First-principles data

| formula | space group | system | experiment | functional | remark | result |
|---|---|---|---|---|---|---|
| Sr2AgBi | Pm-3m, cubic | - | - | r2SCAN | - | atomic volume 32.6 Å³ per atom |
| Cd3MgS2Te2 | R3m | - | - | PBEsol | - | isotropic shear modulus μ (Hill approximation) 14.58 GPa; Young's modulus (Voigt–Reuss–Hill average) 39.67 GPa; C11 70.47 GPa; C12 36.00 GPa; C13 33.23 GPa; C33 79.18 GPa |
| GeSe2 | Pa-3, cubic | - | - | r²SCAN+rVV10 | - | atomic volume 24.8 Å³ per atom |
| N-Nb2O5 | C2/m, monoclinic | - | Nb2O5 (C2/c): volume = 11.91 Å³/atom (diffraction) | HSE06 | - | atomic volume 14.0 Å³ per atom |
| ZrSe3 | Cmcm, orthorhombic | -3% biaxial strain in the (010) plane, other dimensions held | unstrained ZrSe3 (ZrSe3 type, P21/m): optical gap = 1.2 eV (optical absorption) | HSE06+D3(BJ) | doubtful | calculated bandgap energy 0.40 eV |
| Sc2TiBiO6 | R3, rhombohedral | - | - | r2SCAN | - | directional harmonic mean hole mass ⟨1/m_h*⟩⁻¹ 3.904 m_0; largest single-site spin moment (m_max) 0.364 Bohr magnetons |
| Zn2Cd2SSe3 | P-421m, tetragonal | - | - | HSE06 | - | theoretical density 5.177 g/cc; average distance from each atom to its closest neighbor 2.481 Å; a-axis lattice constant 5.826 Å; lattice parameter c 11.80 Å; mean Cd-site bond distance (CN = 4) 2.614 Å |
| NiAl | R-3m, rhombohedral | - | NiAl (Pm-3m): volume = 11.96 Å³/atom (diffraction) | r2SCAN | - | atomic volume 12.2 Å³ per atom |
| UCd | P4/mmm, tetragonal | - | - | optB88-vdW | doubtful: it includes the strain energy of another functional's geometry | formation energy from the elements 0.26 eV atom⁻¹ |
| VSn3Se5Te3 | P3m1, trigonal | - | - | r²SCAN+rVV10 | - | atomic volume 27.3 Å³ per atom |
| Zr2Si5C4Ge3 | R3m | at 1 GPa | - | PBEsol | - | atomic volume 15.2 Å³ per atom |
| ordered AlAs0.8Sb0.2 | I-4, tetragonal | - | - | LDA | doubtful: it includes the strain energy of another functional's geometry | formation energy from the elements -0.39 eV atom⁻¹ |